Simulation summary

* In4P3As, (11-20) slab, parent-cubic {110} orientation, thickness of about 10 Å, with replacement of the outermost arsenic by antimony: HSE06 theoretical Eg (direct) 1.723 eV
* PtS2Cl2 in C2/m, atomically thin sheet, 2-layer: evGW0@r²SCAN theoretical Eg (direct) 2.120 eV
* Pb2SnSTe2 (11-20) surface in P3m1, d_slab = 8.8 Å: MS1 theoretical Eg (direct) 1.309 eV
* Ba2TlPCl2 (11-20) surface in P-6m2, d_slab = 4.4 Å: PBE0@PBE theoretical Eg (direct) 1.833 eV
* B2NP in P-4m2: PBEsol theoretical Eg (direct) 1.063 eV
* CaAl2Si2-type BaMg2As2 (11-20) surface, d_slab = 6.7 Å: r²SCAN+rVV10 theoretical Eg (direct) 1.279 eV
* 4H-CdBr2, atomically thin sheet, 2-layer: rVV10 theoretical Eg (direct) 2.712 eV [expt.: bulk CdBr2 (R-3m): band gap = 4.47 eV]
* Ag5F3Br2 in C2/m: HSE06 theoretical Eg (direct) 1.574 eV
* BaSeS in Cmcm, atomically thin sheet, 2-layer: HSE06+D3 theoretical Eg (direct) 2.265 eV
* Ga2AlB2P5 in Cm, (010) surface, 7.1 Å film: HISS theoretical Eg (direct) 2.105 eV
* TeSe2 in R-3m, atomically thin sheet, 2-layer: HSE06+D3 theoretical Eg (direct) 1.179 eV
* Cu2GeSSe2 (100) surface in Cmc2_1, d_slab = 5.8 Å: r2SCAN theoretical Eg (direct) 1.198 eV
* UO2F2 in R-3m: HISS theoretical Eg (direct) 6.419 eV, harmonic mean of the directional hole effective masses 4.711 m_0
* MgSnGe2O6 in R3, sheet, 2 layers: vdW-DF2 theoretical Eg (direct) 2.898 eV
* HfSi2C3 in Imm2, (100) surface, 9.6 Å film: PBEsol theoretical Eg (direct) 1.059 eV
* BaLaNO in Pca2_1: HISS theoretical Eg (direct) 2.479 eV
* CdIn4Sb4S (11-20) surface in R3m, d_slab = 4.5 Å: HSEsol theoretical Eg (direct) 1.967 eV
* TiSiO4 in P-421m: GW (G₀W₀@r²SCAN) theoretical Eg (direct) 3.567 eV
* Ga6PAs5 (100) surface in C2, d_slab = 6.0 Å: r²SCAN+SOC theoretical Eg (direct) 0.585 eV
* InGa4PSb4 (11-20) surface in R3m, d_slab = 8.6 Å: HSE06 theoretical Eg (direct) 1.492 eV
* Hf3Zr2S5Se5 in Cm: HSE06+D3(BJ) theoretical Eg (direct) 1.391 eV, harmonic mean of the directional hole effective masses 0.304 m_0
* Tl2GeF6 in Fm-3m, (110) surface, 6.0 Å film: HSEsol theoretical Eg (direct) 6.133 eV
* YScAu2Ge2 in P3m1, (11-20) surface, 4.4 Å film: HSE06 (remark: doubtful) theoretical Eg (direct) 0.646 eV
* PbSnO3 in C2/m, (100) surface, 6.3 Å film: LDA theoretical Eg (direct) 2.643 eV [expt.: bulk PbSnO3 (Fd-3m): band gap = 2.8 eV (powder, UV-vis diffuse reflectance)]